Calculated properties

r2SCAN meta-GGA predicts that Fe1 Ru4 Sc3 [P4/mmm] has a volume per atom of 15 Å^3/atom.
r2SCAN meta-GGA gives Bi2 O6 Pb1 [P4₂/mnm] a volume per atom of 15 Å^3/atom.
r2SCAN meta-GGA predicts that Cr5Ta3N4 [P4mm] has a volume per atom of 11 Å^3/atom.
r2SCAN meta-GGA gives Cs2 F6 Rb1 Y1 [Fm-3m] a volume per atom of 22 Å^3/atom. As measured, Cs2 F6 Rb1 Y1 (Fm-3m) has a volume of 22.29 Å³/atom (diffraction).
r2SCAN meta-GGA predicts that Au1 Cu5 [Cmmm] has a volume per atom of 13 Å^3/atom.
r2SCAN meta-GGA predicts that Y3Ru3InGa8 [Pm-3m] has a volume per atom of 18 Å^3/atom.
r2SCAN meta-GGA gives Ba2 Pt1 Sn3 [Pmm2] a volume per atom of 33 Å^3/atom.
r²SCAN+rVV10 gives C4H11NO4 [Pca21] a volume per atom of 8 Å^3/atom. Measurements on C4H11NO4 (Pca21) find a volume of 8.47 Å³/atom (298 K, diffraction).
r2SCAN meta-GGA gives Ba2Mg3In5 [Ibam] a volume per atom of 30 Å^3/atom.
r²SCAN+U+rVV10 predicts that CsCo2MnBr8 [R-3] has a volume per atom of 30 Å^3/atom.
r2SCAN meta-GGA predicts that Mo1 Ti1 V1 [Imma] has a volume per atom of 16 Å^3/atom.
r2SCAN meta-GGA gives LaIr4Ge6 [I-42m] a volume per atom of 18 Å^3/atom.
r2SCAN meta-GGA gives Am1 Na5 O4 [Immm] a volume per atom of 15 Å^3/atom.
r2SCAN meta-GGA gives F8 Li2 Pb1 Zr1 [I-4] a volume per atom of 12 Å^3/atom.
r2SCAN meta-GGA predicts that Ba2 Pd4 Sb3 Sc1 [P-4m2] has a volume per atom of 24 Å^3/atom.
r2SCAN meta-GGA predicts that B4 Ni1 Zr1 [Cmmm] has a volume per atom of 9 Å^3/atom.
r2SCAN meta-GGA gives CaZn(AsO4)(OH) [P212121] a volume per atom of 11 Å^3/atom. In the lab, it shows a volume of 11.19 Å³/atom (diffraction).
r2SCAN meta-GGA predicts that Fe10 Y1 Zr1 [Pmmm] has a volume per atom of 14 Å^3/atom.
r²SCAN+U gives K₂Fe(TeO₄)₂·2H₂O [P-1] a volume per atom of 14 Å^3/atom.
r2SCAN meta-GGA predicts that F6 Na1 Rb2 Yb1 [R-3] has a volume per atom of 17 Å^3/atom.
r²SCAN+rVV10 predicts that Au1 K1 P1 S2 Se1 [C2/m] has a volume per atom of 25 Å^3/atom.
r²SCAN+U gives Ca1 O7 Si2 V1 [C2] a volume per atom of 11 Å^3/atom.
r2SCAN meta-GGA predicts that YAgIn3 [I4mm] has a volume per atom of 24 Å^3/atom.
r2SCAN meta-GGA predicts that Ag2 Fe1 Pd9 [P4/mmm] has a volume per atom of 15 Å^3/atom.